Computed values

At the DFT (PBEsol) level, BaMgPO4F [C2/c] (remark: doubtful) shows a direction-averaged hole mass m_h (harmonic mean) of 2.145 m0. According to r2SCAN meta-GGA, Co4PtAl5 [P4/mmm] (remark: without LO-TO splitting) has a maximum zone-center phonon frequency (no LO-TO splitting) of 423 cm⁻¹. At the PBEsol+D3 level, BSiPN4 [R3] ((10-10) biaxial strain, ε = +3%) shows a computed direct gap E_g,dir of 4.174 eV. According to r2SCAN meta-GGA, BaSb2Bi [C2/m] has a formation energy per atom of -0.60 eV per atom. At the DFT (PBEsol) level, CaInAlTe4 [P4/nbm] shows a computed band gap of 0.35 eV. At the HSE06 hybrid DFT level, ordered Hg0.2Zn0.8Te [R3m] (uniaxially strained by +3% along [1-100]) shows an a-axis length of 4.491 Å, a cell length c of 53.72 Å, a crystal density of 5.963 g/cm^3, an average nearest-neighbor distance ⟨d_NN⟩ of 2.678 Å, a shortest Te–neighbor distance in the first coordination shell of 2.656 Å and a distance from tellurium to the furthest atom in its first coordination sphere of 2.813 Å. Measurements on SrZnO2 (Pnma) find a band gap of 3.95 eV (nanostructure, optical absorption edge). According to HSE06 hybrid DFT, strontium zincate (SrZnO2) [Cmcm] (at the lattice parameters of BaZnO2) has a computed band gap of 3.15 eV. According to MACE-MPA-0 (machine-learned potential), BaAu2Sn2 [I4/mmm] (+3% [110]/[001] shear strain) has a lowest ω_opt(Γ) (< 0 if imaginary) of 36.23 cm⁻¹. Experiment gives Nb3Rh (Pm-3n) a volume of 16.73 Å³/atom (diffraction). At the DFT (PBEsol) level, Cr3Si-type Nb3Rh shows an average volume per atom of 16.6 Å³ per atom. According to TASK, Al3PAsSb [P3m1] has a direction-averaged hole mass m_h (harmonic mean) of 0.325 m0. At the DFT (PBEsol) level, NaScAg2Cl6 [R3] (+0.75% biaxial strain in the (0001) plane) shows an E_strain of 0.349 meV/atom and a ⟨σ_∥⟩ (tension positive) of 0.323 GPa. According to WC, AlVO4 [Cmcm] (remark: doubtful: it includes the strain energy of another functional's geometry) has a formation energy per atom of -2.67 eV per atom. At the DFT (PBEsol) level, MgBe2As2 [P-3m1] shows an average volume per atom of 15.7 Å³ per atom. According to r²SCAN+SOC, MnRuNiAl [F-43m] has an average DOS within approximately ±0.2 eV of the Fermi level of 0.416 states/eV per atom, a highest spin moment of any atom of 3.482 Bohr magnetons and a largest single-atom μ_orb (magnitude) of 0.026 Bohr magnetons. At the r2SCAN meta-GGA level, NaZnIrH6 [F-43m] shows a crystal density of 6.316 g/cm^3, an average nearest-neighbor distance ⟨d_NN⟩ of 1.813 Å, an a-axis length of 6.705 Å and a mean bond length between the Zn site and its 12 nearest neighbours of 2.371 Å. According to rVV10, NiCuC4N4 [Cmcm] (remark: doubtful) has an electron effective mass m* of 1.65 m0.